Computed values

[HSE06+D3] C10H6Te2 (P-1), -2.4% biaxial strain in the (001) plane: volume = 13 Å³/atom; vs lab value: unstrained C10H6Te2 (P-1): volume = 13.11 Å³/atom (298 K, diffraction)
[MACE-MPA-0 (machine-learned potential)] Sc5 Sn3 (P6_3/mcm): volume = 24 Å³/atom; vs lab value: volume = 22.85 Å³/atom (diffraction)
[r2SCAN meta-GGA] As3 Bi1 Ru2 (Pm): volume = 19 Å³/atom
[DFT-LDA] Ge1 Ta1 (F-43m): volume = 23 Å³/atom